DFT results

HgCd2S2Se (R3m)
functional: hybrid DFT (HSE06)
theoretical smallest direct gap: 0.934 eV

cubic HfPd$_{3}$ (Pm$\bar{3}$m, #221)
functional: PBEsol+SOC
density of states within about 0.4 eV of the Fermi level: 0.476 states/eV per atom

monoclinic CdInGaSe$_{2}$Te$_{2}$ (C2, #5)
functional: DFT (r2SCAN)
lowest optical phonon at the zone centre (negative if imaginary): 49.31 cm⁻¹
mean electronic relative permittivity: 7.372
long-wavelength refractive index (mean over directions): 2.715

ScGeSbTe4 (R3m), +1.5% biaxial strain in the (0001) plane
functional: r2SCAN+rVV10
lattice constant a: 4.235 Å
lattice constant c: 41.30 Å
density: 5.823 g/cm³
mean distance to the nearest neighbour: 2.910 Å
shortest distance from Ge to its first shell of neighbours: 2.827 Å
longest distance from Ge to its first shell of neighbours: 2.827 Å

orthorhombic HfNb$_{2}$ (Cmmm, #65)
functional: hybrid DFT (HSE06)
volume: 19.5 Å³/atom

tetragonal Zn$_{3}$WN$_{4}$ (I$\bar{4}$2m, #121), -2% biaxial strain in the (100) plane
functional: PET-OMat-S (machine-learned potential)
energy relative to the unstrained cell: 5.839 meV/atom
mean in-plane stress, positive in tension: -3.740 GPa

cubic ordered FrBa$_{0.5}$Sr$_{0.5}$F$_{3}$ (Fm$\bar{3}$m, #225)
functional: HISS
remark: without LO-TO splitting
highest zone-center phonon: 428 cm-1

hexagonal BeO (P6$_{3}$/m, #176)
functional: DFT (LDA)
volume: 7.9 Å³/atom
experiment: BeO (P63mc): volume 6.90 Å³/atom (diffraction)

MgAl₂SeSTe₂ (No. 1)
functional: MACE-MPA-0 (machine-learned potential)
bulk modulus: 34 GPa

Sr2Ag6AlGa3 (P-6m2)
functional: DFT (r2SCAN)
formation energy: -0.24 eV/atom

TiTaAl2 (Pmmm)
functional: PET-OMAD-S (machine-learned potential)
remark: without LO-TO splitting
highest zone-center phonon: 327 cm-1

tetragonal RbKTe (P4/nmm, #129)
functional: TASK
electron effective mass: 0.35 m_e

hexagonal NiSi (P6$_{3}$/mmc, #194)
functional: DFT (r2SCAN)
remark: without LO-TO splitting
highest zone-center phonon: 366 cm-1
experiment: NiSi (Pnma): highest zone-centre phonon 398 cm⁻¹ (film, Raman scattering at room temperature)

Te₂SeSO₈ (Cm, monoclinic)
functional: DFT (r2SCAN)
formation energy: -0.98 eV/atom

monoclinic VNi (P2/m, #10), on the lattice of VRh
functional: vdW-DF3-opt1
density of states within about 0.4 eV of the Fermi level: 1.360 states/eV per atom

tetragonal ZrPtGe$_{2}$ (P4/nmm, #129), on the lattice of ZrCoGe2
functional: DFT (LDA)
density of states within about 0.2 eV of the Fermi level: 0.388 states/eV per atom

trigonal ordered Cd$_{0.5}$Zn$_{0.5}$Te (P3m1, #156)
functional: DFT (r2SCAN)
density of states within about 0.2 eV of the Fermi level: 0.055 states/eV per atom

rhombohedral Ca$_{3}$Zn$_{3}$BiAs$_{2}$H$_{3}$ (R3, #146)
functional: DFT (r2SCAN)
volume: 18.2 Å³/atom

ZnIn2GeO6 (R3)
functional: rMS-RPBEl
volume: 11.7 Å³/atom

hexagonal Nb$_{4}$SiC$_{2}$P (P$\bar{6}$m2, #187)
functional: SCAN
remark: doubtful: it includes the strain energy of another functional's geometry
formation energy: -0.75 eV/atom

hexagonal TaZr$_{2}$ (P6/mmm, #191)
functional: SOGGA
elastic Debye temperature: 247.7 K

triclinic ordered Hf$_{0.75}$Zr$_{0.25}$O$_{2}$ (P1, #1)
functional: BEEF-vdW
formation energy: -3.57 eV/atom

rock-salt TiC (Fm$\bar{3}$m, #225), +0.75% uniaxial strain along [001]
functional: MEAM (force field)
remark: without LO-TO splitting
highest zone-center phonon: 702 cm-1

orthorhombic Ca$_{3}$SeC$_{3}$ (Cmmm, #65), +1.5% uniaxial strain along [010], other dimensions held
functional: PET-MAD-S 1.6+D3(BJ) (machine-learned potential)
remark: without LO-TO splitting
highest zone-center phonon: 1671 cm-1

Li2CdSiTe4 (I-42m)
functional: hybrid DFT (HSE06)
theoretical band gap: 2.12 eV

triclinic BaSrB$_{2}$Se$_{5}$ (P1, #1)
functional: RS-DDH
theoretical band gap: 3.52 eV

monoclinic NbWRuC$_{3}$ (Cm, #8)
functional: DFT-PBEsol
bulk modulus: 354 GPa

cubic Cs$_{3}$AgBr$_{4}$ (Pm$\bar{3}$m, #221)
functional: DFT (LDA)
electron effective mass: 0.31 m_e

tetragonal CaNiSn (P4/nmm, #129)
functional: HISS
remark: without LO-TO splitting
highest zone-center phonon: 203 cm-1

LiCd2AlSe4 (I-4), at 8 GPa
functional: DFT-PBEsol
volume: 22.1 Å³/atom

rhombohedral La$_{3}$FeBi (R3m, #160)
functional: MS-B86bl
density of states within about 0.4 eV of the Fermi level: 0.754 states/eV per atom

cubic Mn$_{2}$FeSi (F$\bar{4}$3m, #216), on the lattice of Mn2FeGe
functional: hybrid DFT (HSE06)
density of states within about 0.2 eV of the Fermi level: 0.460 states/eV per atom
spin polarisation near the Fermi level: -59.16 %
largest spin moment on one atom: 4.198 μB